With PET-OMat-S (machine-learned potential), we obtain for Hg$_2$Zn$_3$S$_2$Se$_3$ [R3m] a volume of 25 Å³/atom. With r2SCAN-L, we obtain for FePt3B2 [Fmm2] a net moment of 0.5 μB/atom. With TM, we obtain for CsFeF6 [R-3m] a volume of 16 Å³/atom. Calculations on TaNb3As2P2 [Cm] (-3.6% biaxial strain in the (001) plane, other dimensions held) with HSE03+SOC yield a computed band gap of 0.0 eV. Calculations on AgHg$_2$AlSe$_4$ [I$\bar{4}$2m] with LDA yield an energy of formation of -0.4 eV/atom. Calculations on ferroelectric orthorhombic ZrO$_2$ ((010) in-plane biaxial strain of +1%) with rigid-ion Morse (force field) yield a volume of 12 Å³/atom. Experiment gives unstrained ZrO2 (Pca21) a volume of 11.28 Å³/atom (diffraction). Calculations on CdGa$_4$As$_4$S [R3m] (cell parameters taken from ZnGa$_4$As$_4$S) with HSE06 yield a computed band gap of 1.7 eV. Calculations on CsNbCl$_6$ [R$\bar{3}$] (P = 4 GPa) with r2SCAN yield a lowest optical phonon at the zone centre (negative if imaginary) of 71.78 cm⁻¹. Calculations on InGa$_2$BP$_4$ [R3m] ((0001) in-plane biaxial strain of +1%) with GFN1-xTB (tight binding) yield an energy relative to the unstrained cell of 1.916 meV/atom and a mean in-plane stress, positive in tension of 1.466 GPa. With HSE12s, we obtain for YZrSb [P4/nmm] a volume of 25 Å³/atom. Calculations on InAl$_3$As$_2$Sb$_2$ [R3m] with PET-MAD-S 1.6 (machine-learned potential) yield a lowest optical phonon at the zone centre (negative if imaginary) of 37.89 cm⁻¹. With PET-OMat-S+D3(BJ) (machine-learned potential), we obtain for In$_4$PAsSb$_2$ [Pmm2] (remark: without LO-TO splitting) a top optical phonon of 278 cm-1. Calculations on zinc-blende HgSe [F-43m] (-2% biaxial strain in the (111) plane) with PBEsol yield a lowest optical phonon at the zone centre (negative if imaginary) of 128.2 cm⁻¹. With AM05, we obtain for YTiN$_2$ [R$\bar{3}$m] a density of states within about 0.2 eV of the Fermi level of 0.316 states/eV per atom and a mean Fermi velocity of 5.987 10⁵ m/s. With rMS-RPBEl, we obtain for AgIn$_2$AlF$_6$ [Fm$\bar{3}$m] (remark: doubtful) a hole mass (harmonic mean over directions) of 6.912 m_e. With r2SCAN+D3(BJ)-ATM, we obtain for AuSn$_2$In [I4/mmm] a computed band gap of 0.0 eV.